Simulation summary

hexagonal NaMo2Te4F (P63/mmc, #194) / r2SCAN+rVV10 / theoretical band gap 1.01 eV
SbOCl (P21/c) / HSE06 / theoretical band gap 3.61 eV
K2NiF4-type Sr2TiO4 / HSE06 / theoretical band gap 3.52 eV; vs experimental value: band gap 3.33 eV (Ruddlesden-Popper n=1 layered perovskite, tetragonal, powder, UV-Vis diffuse reflectance)
rock salt CsH / HSE06 / theoretical band gap 3.21 eV; vs experimental value: band gap 4.4 eV (at zero pressure)
orthorhombic GaTeCl (Pnnm, #58) / HSE06 / theoretical band gap 2.91 eV
cubic AcAlO3 (Pm-3m, #221) / HSE06 / theoretical band gap 5.60 eV
orthorhombic Ca3ErGa2 (Pmc21, #26), nonmagnetic calculation / r2SCAN (remark: 4f levels left out) / theoretical band gap 0.00 eV
α-CdIn2Se4 / DD-r2SCANH with spin-orbit coupling / theoretical band gap 2.03 eV; vs experimental value: band gap 1.55 eV (photocurrent spectral response in a photoelectrochemical cell)
monoclinic Ba4Ti3SnO12 (Cm, #8) / HSE06 / theoretical band gap 3.87 eV
monoclinic NbO2Cl (P21/m, #11) / HSE06 / theoretical band gap 3.95 eV
Zr2HS3Br3 (Cm) / r2SCAN+rVV10 / theoretical band gap 1.87 eV
monoclinic YIO4 (P2/c, #13) / HSE06 / theoretical band gap 3.37 eV
tetragonal YOBr (P4/nmm, #129) / HSE06 / theoretical band gap 5.60 eV
tetragonal BaPtGa3 (I4mm, #107) / r2SCAN+rVV10 / theoretical band gap 0.00 eV
tetragonal CaRu2Si2 (I4/mmm, #139) / r2SCAN / theoretical band gap 0.00 eV
monoclinic K2S2O7 (C2, #5) / r2SCAN / theoretical band gap 5.75 eV
Tl4SrV2O8 (R-3m) / G0W0 with spin-orbit coupling / theoretical band gap 3.83 eV
monoclinic Cs2HgI4 (P21/m, #11) / r2SCAN / theoretical band gap 2.39 eV
monoclinic La2V2C3 (C2/m, #12) / r2SCAN / theoretical band gap 0.00 eV
alpha-PbSnF4 (P4/nmm) / HSE06 / theoretical band gap 4.41 eV; vs experimental value: PbSnF4 (fluorite, Fm-3m): band gap 3.5 eV (quenched to room temperature)
cristobalite-type BPO4 / HSE06 / theoretical band gap 9.52 eV
monoclinic Li3Ca2SbO6 (C2/m, #12) / HSE06 / theoretical band gap 5.08 eV
tetragonal TiNb2Au2 (I4mm, #107) / r2SCAN / theoretical band gap 0.00 eV
triclinic Th2WTeO10 (P-1, #2) / r2SCAN / theoretical band gap 2.73 eV